Computed values

| Crystal | Space group | System | Theory | Remark | Result | lab value |
|---|---|---|---|---|---|---|
| 2H-tungsten diselenide | - | - | rev-vdW-DF2 | - | elastic stiffness constant C$_{33}$ 48.94 GPa; elastic stiffness constant C$_{44}$ 16.62 GPa; Poisson's ratio (Hill) 0.202 | WSe2 (2H, P63/mmc): C33 52.1 GPa (few layers, 300 K, Raman spectroscopy with linear chain analysis), C44 18.6 GPa (few layers, 300 K, Raman spectroscopy with linear chain analysis) |
| tungsten molybdenum nitride (WMo$_{7}$N$_{8}$) | No. 156 | - | DFT (PBE) | - | density of states N(E) averaged over approximately E$_{F}$ ± 0.4 eV 0.394 states/eV per atom | - |
| InGa2Al3N6 | P3m1 | -0.8% biaxial strain in the (11-20) plane | DFT (PBEsol) | - | ε$_{⊥}$ (normal to the (11-20) plane) 0.573 % | - |
| erbium niobate | No. 119 | - | r2SCAN meta-GGA | doubtful: it includes the strain energy of another functional's geometry | formation energy from the elements -3.18 eV per atom | - |
| Sc2InAlN4 | P2/m | - | HSE06 hybrid DFT | - | calculated band gap 2.60 eV | - |
| Ga5P2As3 | Imm2 | - | HSEsol | - | calculated band gap 1.81 eV | GaAs0.6P0.4 (alloy, F-43m): band gap 1.91 eV (300 K) |
| beta-lithium aluminide | - | under biaxial strain of +2% in the (111) plane | r2SCAN meta-GGA | without LO-TO splitting | highest phonon wavenumber at q = 0 (without LO–TO splitting) 370 cm⁻¹ | - |
| InGaNAs | Pmm2 | - | PBE+D3(BJ) | - | V/N 19.0 A^3/atom | - |
| Al$_{2}$O$_{3}$STl$_{2}$ | No. 166 | in the Cs$_{2}$Al$_{2}$SO$_{3}$ lattice | DFT (PBE) | - | average distance from each atom to its closest neighbor 2.252 angstrom; mean distance between the thallium site and the 23 closest atoms 3.780 angstrom | - |
| copper magnesium phosphide (CuMg$_{4}$P$_{3}$) | No. 187 | at p = 1 GPa | r2SCAN meta-GGA | - | density of states N(E) averaged over approximately E$_{F}$ ± 0.2 eV 0.299 states/eV per atom | - |
| AgAlSb$_{2}$Te$_{5}$ | No. 156 | - | DFT-LDA | - | V/N 27.6 A^3/atom | - |
| BGa$_{2}$N$_{4}$Sc | No. 156 | in the ScAl$_{2}$BN$_{4}$ lattice | GW (G0W0 from PBE) | - | calculated band gap 3.52 eV | - |
| Hg$_{3}$PbSeTe$_{3}$ | No. 123 | - | DFT (PBE) | - | density of states N(E) averaged over approximately E$_{F}$ ± 0.2 eV 0.470 states/eV per atom | - |
| Cd3S2Se | P3m1 | -3% biaxial strain in the (0001) plane, other dimensions held | DFT (PBE) | - | average distance from each atom to its closest neighbor 2.538 angstrom; minimum first-shell distance around S 2.518 angstrom; longest S bond length in the first coordination shell 2.533 angstrom | - |
| GeSiV$_{6}$ | No. 200 | uniaxial strain ∥ [001]: +1%, transverse dimensions constant | DFT (PBE) | - | density of states N(E) averaged over approximately E$_{F}$ ± 0.2 eV 1.417 states/eV per atom; elastic strain energy 0.905 meV atom⁻¹; longitudinal stress in uniaxial tension (+) or compression (−) 2.663 GPa | - |
| tantalum carbide (Ta$_{3}$C$_{2}$) | No. 194 | - | DFT (PBE) | - | formation energy from the elements -0.38 eV per atom | - |